Computed values

Mg3ZnO4 (space group Imm2), at 12 GPa by r2SCAN → average volume per atom 10.3 Å³/atom
RbCsZn2P2 (space group P-3m1, #164) by r²SCANh+SOC → average volume per atom 27.2 Å³/atom
HfZrN (space group Pmn2_1, #31) by PBEsol → average volume per atom 15.4 Å³/atom
TaW (space group P4/nmm, #129) by r2SCAN → average volume per atom 16.9 Å³/atom
Mg3HgS4 (space group P-43m, #215), (110)-plane biaxial strain: +1% by PBEsol+D4 → average volume per atom 23.0 Å³/atom
Cu2GaAl2 (space group P-3m1) by optB88-vdW → average volume per atom 15.5 Å³/atom
VMoF6 (space group R-3, #148), +0.75% uniaxial strain parallel to [11-20] by PBEsol → average volume per atom 13.4 Å³/atom
WO3 (space group P-42_1m, #113), (100)-plane biaxial strain: -2.25% by HSE06 → average volume per atom 13.6 Å³/atom [expt.: unstrained WO3 (P21/c): volume 13.22 Å³/atom (diffraction)]
ZrAg2In (space group P4mm, #99) by SCAN → average volume per atom 19.4 Å³/atom
RbKI2O6 (space group Pm, #6) by SevenNet-0 (machine-learned potential) → average volume per atom 19.2 Å³/atom
Nb2Tl (space group I4/mmm, #139) by HSE06 → average volume per atom 19.5 Å³/atom
Sn4Pb2SiC (space group I-4) by PBEsol → average volume per atom 28.1 Å³/atom
ZrCrAu8 (space group P4/m, #83) by PET-OMat-S (machine-learned potential) → average volume per atom 17.8 Å³/atom
Sc3Au2Pt (space group P4/mmm, #123) by SevenNet-0 (machine-learned potential) → average volume per atom 19.4 Å³/atom
LaPdZnGe2 (space group I-4m2, #119), (110)-plane biaxial strain: +2% by PET-MAD-S 1.6 (machine-learned potential) → average volume per atom 19.6 Å³/atom
Mn2CoAl (space group F-43m, #216), -0.5% uniaxial strain parallel to [001] by MACE-MPA-0 (machine-learned potential) → average volume per atom 11.7 Å³/atom
Al7P2As3Sb2 (space group R3m) by PET-MAD-S 1.6 (machine-learned potential) → average volume per atom 24.0 Å³/atom
pyrite-type SnO2 (space group Pa-3, #205) by PET-MAD-S 1.6 (machine-learned potential) → average volume per atom 11.0 Å³/atom [expt.: SnO2 (P42/mnm): volume 11.92 Å³/atom (diffraction)]
Ta4Pd5Pt (space group Cmmm) by PBEsol → average volume per atom 15.6 Å³/atom
HfVGe (space group P4/nmm) by HSE06 → average volume per atom 16.4 Å³/atom
Mg4TaNbN6 (space group C2, #5) by r2SCAN → average volume per atom 10.4 Å³/atom
CuCrSe2 (space group R3m, #160), at 10 GPa by HSE12 → average volume per atom 17.4 Å³/atom [expt.: CuCrSe2 (R3m) at ambient pressure: volume 18.89 Å³/atom (diffraction)]
InTaO4 (space group C2/m), +1.5% uniaxial strain along [010] by HSE06 → average volume per atom 14.3 Å³/atom [expt.: unstrained InTaO4 (P2/c): volume 11.98 Å³/atom (diffraction)]
HfRuCu4 (space group F-43m, #216) by PBEsol → average volume per atom 12.9 Å³/atom
MgSnF6 (space group R-3, #148) by PBEsol → average volume per atom 11.4 Å³/atom
Nb2AlC (space group Cm) by PET-MAD-S 1.6 (machine-learned potential) → average volume per atom 14.5 Å³/atom
Li3POSe3 (space group Cm, #8) by PBEsol → average volume per atom 19.0 Å³/atom
Mg3RhGa2 (space group Immm) by MACE-MPA-0 (machine-learned potential) (remark: doubtful: it relaxed to a cell whose proportions differ from the given one's by over 8%) → average volume per atom 18.3 Å³/atom
TiCu7 (space group Fm-3m, #225) by r²SCAN+rVV10 → average volume per atom 12.1 Å³/atom
L10 CoPt (space group P4/mmm, #123), -1% uniaxial strain parallel to [001] by r2SCAN → average volume per atom 13.3 Å³/atom [expt.: unstrained CoPt (P4/mmm): volume 13.34 Å³/atom (diffraction)]
Ta3Nb2Zn (space group P4/mmm) by r²SCAN+SOC → average volume per atom 17.3 Å³/atom
PtNi2Si4 (space group R-3m, #166) by r²SCAN+rVV10 → average volume per atom 13.5 Å³/atom